formula  symmetry  case  lab value  functional  remark  result
CoAuBi3  P21/m  -  -  PET-OMat-S (machine-learned potential)  -  V/N 25.4 Å^3/atom
W2Ta3  C2/m  -  Ta0.6W0.4 (alloy, Im-3m): bulk modulus 237.9 GPa (298 K, ultrasonic pulse superposition)  GGA-PBEsol  -  B_0 250 GPa
strontium nickel copper phosphide Sr2NiCuP2  P-6m2  -  -  HSE  -  density of states N(E) averaged over approximately E_F ± 0.2 eV 0.184 states/eV per atom; Hill shear modulus 42.64 GPa; Hill Young's modulus E_H 107.6 GPa; C11 146.8 GPa; C12 66.82 GPa; C13 35.23 GPa
BaSrPtBr  P21/m  -  -  HSE  without LO-TO splitting  highest optical phonon frequency at Γ 135 1/cm
intermetallic FePtAl2  P4/mmm  -  -  HSE  without LO-TO splitting  highest optical phonon frequency at Γ 475 1/cm
strontium gold antimonide SrAuSb  Amm2  -  -  r²SCAN  -  density of states N(E) averaged over approximately E_F ± 0.4 eV 0.213 states/eV per atom
AgB2CuO4  C2  -  -  LDA  doubtful: it includes the strain energy of another functional's geometry  E_form -1.69 eV/atom
lutetium nickel telluride Lu2Ni2Te  P-6m2  -  -  PET-OMat-S (machine-learned potential)  -  Hill shear modulus 28.68 GPa; Hill Young's modulus E_H 77.31 GPa; C11 119.0 GPa; C12 79.37 GPa; C13 58.55 GPa; C33 131.1 GPa
cesium lead thallium chloride CsPbTlCl6  P312  -  -  r²SCAN  -  direction-averaged optical dielectric constant 2.842; mean long-wavelength refractive index 1.686
Cs3SO4Br  P-43m  -  -  LDA  without LO-TO splitting  highest optical phonon frequency at Γ 1011 1/cm
Ba6S5Te  C2/m  +6.75% shear strain between [001] and [010]  -  GGA-PBEsol  without LO-TO splitting  highest optical phonon frequency at Γ 220 1/cm
vanadium carbide V4C3  Cmmm  -  -  PET-MAD-S 1.6 (machine-learned potential)  -  B_0 232 GPa
CsAcSSe  R3m  -  -  RS-DDH  -  calculated lowest direct bandgap 4.283 eV
scandium tin oxide Sc4SnO8  C2/m  -  -  GGA-PBEsol  without LO-TO splitting  highest optical phonon frequency at Γ 677 1/cm
SrAl2Te4  P4/nbm  -1% biaxial strain in the (110) plane  -  r²SCAN  -  a-axis lattice constant 8.365 Å; c 6.671 Å; ρ 4.639 g/cm³; mean nearest-neighbor separation 2.752 Å; shortest Sr–neighbor distance in the first coordination shell 3.503 Å; largest Sr–ligand distance in the first coordination shell 3.530 Å
Mg5STe4  I-4m2  -  -  r²SCAN  -  static dielectric constant ε_0 7.3